DFT results

Crystal  Space group  System  Method  Remark  Result  expt.
cadmium gallium oxide CdGa2O4  No. 160  [1-100]–[0001] shear strain: +3%  PBEsol  doubtful  hole conductivity effective mass (directional harmonic mean) 2.148 m0  -
CsCl-type RuSi  -  -  MS2  -  calculated energy gap 0.0 eV  RuSi (P213): band gap = 0.26 eV (electrical transport)
antiperovskite PdMn3N  No. 221  ferromagnetic  PBE  -  a-axis lattice constant 3.938 Å; density 7.757 g/cc; ⟨d_NN⟩ 2.132 Å  PdMn3N (Pm-3m): a = 3.98 Å (295 K)
NiAs-type MnSe  P63/mmc  +1% biaxial strain in the (0001) plane  PBEsol  -  atomic volume 18 Å3/atom  unstrained MnSe (P63mc): volume = 24.70 Å³/atom (diffraction)